Simulation summary

crystal	symmetry	system	functional	remark	result	experiment
Nb₇Mo	P4/mmm, tetragonal	-	SevenNet-0 (machine-learned potential)	-	K_0 192 GPa	-
Rh₅Mn	P-3m1, trigonal	-	DFT-r2SCAN	-	magnetic moment 0.58 μ_B/atom	-
Ba₂SrHf₃O₉	P4/mmm, tetragonal	at p = 4.5 GPa	CHGNet 0.3.0 (machine-learned potential)	-	cell volume per atom 14.3 Å3/atom	-
SbSeBr	P6₃mc, hexagonal	-	PET-OMAD-S+D3(BJ) (machine-learned potential)	-	K_0 31 GPa	-
CsNbN₂	Fd-3m, cubic	-	HSE06+BSE	-	optical transition energy (median) 3.868 eV	-
Hg₅STe₄	Imm2, orthorhombic	ε_biax = +2% in the (010) plane	PET-OMAD-S (machine-learned potential)	-	ΔE vs. the undeformed cell 5.238 meV per atom; mean in-plane stress σ_∥ (positive = tensile) 1.268 GPa	-
RbRh₃O₆	C2/m, monoclinic	in the RbCo₃O₆ lattice	DFT-r2SCAN	-	maximum local spin moment 0.491 μ_B	-
rosiaite-type NiSb2O6	P-31m	at 3 GPa	DFT-HSE06	-	magnetic moment 0.22 μ_B/atom	-
ScGaAl₂O₆	P-3m1, trigonal	-	SevenNet-l3i5+D3(BJ) (machine-learned potential)	-	heat of formation -2.90 eV per atom	-
Mn₂AlAu	P4/mmm, tetragonal	-	DFT-PBEsol	-	magnetic moment 1.46 μ_B/atom	-
wolframite-type ScTaO₄	-	ε = +2.4% along [010], all other strain components zero	G0W0+BSE	-	E_b^exc of the direct-exciton ground state 0.687 eV; E_X (lowest bright state) 5.849 eV; refractive index n at 589 nm with electron-hole interaction 2.199	-
Pt₁₆ZrBi	C2/m, monoclinic	-	SOGGA11	-	heat of formation -0.27 eV per atom	-
Ti₆PtAl₂	P-62m, hexagonal	in the Hf₆PtAl₂ lattice	TASK	-	average DOS within approximately ±0.2 eV of the Fermi level 1.006 states/eV per atom	-
LuCoNiAs₂	P4/nmm, tetragonal	-	SOGGA	-	heat of formation -0.78 eV per atom	-
RbLiGeF₆	P312, trigonal	ε_biax = +2% in the (11-20) plane	DFT-HSE06	-	strong-absorption onset (α = 10 μm⁻¹) 9.447 eV; reflectance at 589 nm 2.019 %; real refractive index (589 nm) 1.331; 589 nm extinction coefficient 0.000; real refractive index (193 nm) 1.384; 193 nm extinction coefficient 0.000	-
Mg2Hg3Te5	I-4m2	-0.8% biaxial strain in the (001) plane	DFT-HSE06	-	computed E_gap 1.05 eV	-
CoPd₄In	Cmmm, orthorhombic	in the AuPd₄In lattice	DFT-r2SCAN	-	magnetic moment 0.42 μ_B/atom	-
TaInF₃	Pm-3m, cubic	-	DFT-PBEsol	doubtful: a missing or small moment may come from starting with too little spin, or none	reflectance at 589 nm 67.85 %; real refractive index (589 nm) 0.482; 589 nm extinction coefficient 1.950; real refractive index (193 nm) 1.530; 193 nm extinction coefficient 0.622	-
YV2Al4	I4/mmm	-	DFT-PBEsol	-	average DOS within approximately ±0.2 eV of the Fermi level 0.620 states/eV per atom	-
AgS₂O₅	C2/c, monoclinic	-	r²SCAN+D3(BJ)	-	heat of formation -0.98 eV per atom	-
C₆H₁₂AgN₂O₈	P-1, triclinic	-	r²SCAN+D3(BJ)	-	average DOS within approximately ±0.4 eV of the Fermi level 0.097 states/eV per atom	-
Sc₂In₂P₃F₃	C2, monoclinic	-	DFT-HSE06	-	strong-absorption onset (α = 10 μm⁻¹) 2.191 eV; reflectance at 589 nm 30.65 %; real refractive index (589 nm) 3.447; 589 nm extinction coefficient 0.327; real refractive index (193 nm) 1.422; 193 nm extinction coefficient 1.591	-
rutile SnO₂	-	ε_biax = +1.5% in the (100) plane	rigid-ion Morse (force field)	-	cell volume per atom 12.1 Å3/atom	unstrained SnO2 (P42/mnm): volume = 11.92 Å³/atom (diffraction)
Nb₂Mo₅Co	Pmmm, orthorhombic	-	DFT-HSE06	-	magnetic moment 0.24 μ_B/atom	-